Computed values

Calculations on H16 Na2 O12 S1 (P-1) (+2.25% biaxial strain in the (001) plane) with HSE06+D3 yield an average volume per atom of 9 Å3/atom. Experimentally, unstrained H16 Na2 O12 S1 (P-1) has a volume of 8.45 Å³/atom (293 K, diffraction).
With PET-OMat-S (machine-learned potential), we obtain for Nb4 Pt1 Ru3 Si8 (I-42m) an average volume per atom of 15 Å3/atom.